A neutral Ba vacancy in BaCaZn2Sn2 in P-3m1 (24-atom cell, from the pure elements) was studied in GGA-PBEsol (remark: doubtful: it relaxed to a cell whose proportions differ from the given one's by over 8%), where its formation enthalpy equals 3.2 eV. Oxygen-site nitrogen (NO) (site 2 of 3) in BaSn2O3 in Pca2_1 (on 1 of 12 sublattice sites) was studied in r²SCAN, where its cell parameter a equals 9.547 angstrom, its unit-cell edge length b equals 8.756 angstrom, its cell parameter along the c axis equals 5.842 angstrom, its doped-site bond distance d_avg, averaged over the 2 nearest neighbours equals 2.059 angstrom and its volumetric strain based on volume per atom equals -0.319 %. Within mBEEF, Cr2Pd3Pt5 in Pm (remark: not the ground state) is found to have a density of states N(E) averaged over approximately EF ± 0.4 eV of 1.111 states/eV per atom, a spin polarisation near the Fermi level of 33.14 % and a highest spin moment of any atom of 3.280 μB. The (11-20) surface of Ba2TlPCl2 in P-6m2 (8.9 Å film) was studied in r²SCAN, where its average nearest-neighbor distance equals 3.023 angstrom, its z_max − z_min of the slab's atomic positions equals 6.630 angstrom and its shortest interatomic distance d_min equals 2.913 angstrom. a (001)-oriented Ca2WO5 surface in C2 (16.1 Å thick film) was studied in HSE, where its γ_surf equals 0.6 J/m2. a (100)-oriented ThCl4 surface in I4_1/a (9.7 Å thick film) was studied in HISS, where its calculated Eg^dir equals 6.382 eV. Within r2SCAN+D3(BJ)+SOC, a (100)-oriented Zr4NbN4 surface in I4/m (7.1 Å thick film) is found to have a density of states N(E) averaged over approximately EF ± 0.2 eV of 0.373 states/eV per atom. Mercury-site platinum (PtHg) in zinc-blende HgSe in F-43m (on 1 of 16 sublattice sites) was studied in r²SCAN (remark: doubtful: the moment doesn't fit the electron count, so bands are partly filled on this k-mesh), where its total magnetic moment per cell equals 0.963 μB and its highest spin moment of any atom equals 0.378 μB. Within r²SCAN, Pb8Sn2Se6Te3S in Pm (remark: doubtful: it includes the strain energy of another functional's geometry) is found to have an enthalpy of formation of -0.5 eV atom⁻¹. Lanthanum-site titanium (TiLa) in LaCu3S3 in R-3 (on 1 of 4 sublattice sites) was studied in HSE, where its calculated largest energy gap near the Fermi level equals 1.747 eV, its calculated gap between the highest occupied and lowest unoccupied levels equals 1.747 eV, its total magnetic moment per cell equals 1 μB and its highest spin moment of any atom equals 0.937 μB. GdNbO4 in C2/c was studied in HISS, where its calculated largest energy gap near the Fermi level equals 5.823 eV, its calculated gap between the highest occupied and lowest unoccupied levels equals 5.823 eV and its highest spin moment of any atom equals 6.938 μB. In the lab, it shows a band gap of 4.93 eV (monoclinic fergusonite, powder, UV-vis diffuse reflectance). Within r2SCAN+rVV10, Ni4Br5Cl3 in P1 is found to have a theoretical density of 4.578 g/cm^3, an average nearest-neighbor distance of 2.250 angstrom, a cell parameter a of 6.792 angstrom, a unit-cell edge length b of 6.896 angstrom, a cell parameter along the c axis of 7.210 angstrom and an average nearest-neighbor distance around Cl (CN = 2) of 2.194 angstrom. The (11-20) surface of NaScS2 in R-3m (3.7 Å film) was studied in SevenNet-l3i5 (machine-learned potential), where its γ_surf equals 0.5 J/m2. Within OFR2, phosphorus-site arsenic (AsP) (site 2 of 2) in ZrP in R3m (on 1 of 14 sublattice sites) (remark: doubtful: it includes the strain energy of another functional's geometry) is found to have a substitution energy E_sub of 0.7 eV. Within r²SCAN, zirconium-site yttrium (YZr) in ZrPtGa in P-62c (on 1 of 12 sublattice sites) is found to have a density of states N(E) averaged over approximately EF ± 0.4 eV of 0.356 states/eV per atom. Titanium-site cadmium (CdTi) in AlB2-type TiB2 (on 1 of 8 sublattice sites) was studied in HSE, where its substitution energy E_sub equals 7.2 eV. A neutral gold antisite on the scandium site (AuSc) (14-fold site) in Sc4AuAg2In in R-3m (32-site supercell, all Δμ = 0 relative to the elemental phases) was studied in r²SCAN, where its formation enthalpy equals 0.3 eV. Within HSE, a neutral Pt-on-Mg antisite in MgZr2Pt in P4mm (32-atom cell, from the pure elements) (remark: doubtful: it includes the strain energy of another functional's geometry) is found to have a formation enthalpy of -1.5 eV. Zinc on a lattice site (ZnNi) in hcp Ni in P6_3/mmc (on 1 of 36 sublattice sites) was studied in GGA-PBEsol, where its substitution energy E_sub equals -0.5 eV. Ti2NbAl5 in I4/mmm was studied in PET-OMat-S (machine-learned potential), where its bulk modulus K equals 118 GPa. A neutral nitrogen vacancy (VN) (site 2 of 5) in Ga2B3N5 in Cm (30-atom host supercell) was studied in GGA-PBEsol, where its total magnetic moment per cell equals 0.991 μB and its highest spin moment of any atom equals 0.081 μB. Within PBEsol+DMFT, Ni substituting for Mn in TiMnRh2 in P4/mmm (1 in 8) is found to have a maximum long-time d-shell magnetic moment in the paramagnetic phase of 4.055 μB and a maximum short-time (τ = 0) d-shell moment of 4.141 μB. The (11-20) surface of RbBiF6 in R-3 (3.9 Å film) was studied in r²SCAN, where its γ_surf equals 0.1 J/m2. Within r²SCAN, LiSrBi in Pnma is found to have an enthalpy of formation of -1.0 eV atom⁻¹. a (110)-oriented Ti3Ru2 surface in P4/mmm (6.5 Å thick film) was studied in HSE12, where its density of states N(E) averaged over approximately EF ± 0.2 eV equals 0.441 states/eV per atom. Within SevenNet-l3i5 (machine-learned potential), Al2InGa3As2Sb4 in C2 (remark: doubtful: the cell and its end members may not have kept one structure) is found to have a ΔH_mix relative to In3Ga3As2Sb4 (C222) and Al3Ga3As2Sb4 (C222) of 4.074 meV per atom. Hafnium-site chromium (CrHf) in HfO2 in P4_2/nmc (on 1 of 8 sublattice sites) was studied in B3LYP, where its calculated largest energy gap near the Fermi level equals 4.510 eV, its calculated gap between the highest occupied and lowest unoccupied levels equals 4.510 eV, its total magnetic moment per cell equals 2 μB and its highest spin moment of any atom equals 1.727 μB. Experiment gives undoped HfO2 (phase not stated) a band gap of 5.6 eV. Within HSE12s, a (0001) film of TiGe2 (about 11 Å thick) is found to have a work function of 4.1 eV. Within PET-OMat-S (machine-learned potential), a neutral native arsenic interstitial (As_i) in In5Al2PAs6 in Imm2 (28-site supercell, all Δμ = 0 relative to the elemental phases) is found to have a formation enthalpy of 2.5 eV. The (110) surface of Nb8Ge in Fmmm (8.3 Å film) was studied in HSE, where its density of states N(E) averaged over approximately EF ± 0.2 eV equals 0.675 states/eV per atom. Within PET-OMat-S (machine-learned potential), AlVO4 in Cmcm is found to have a bulk modulus K of 105 GPa. Lu3ScC2F4 in Cm was studied in GGA-PBEsol (remark: doubtful), where its static relative permittivity equals 28.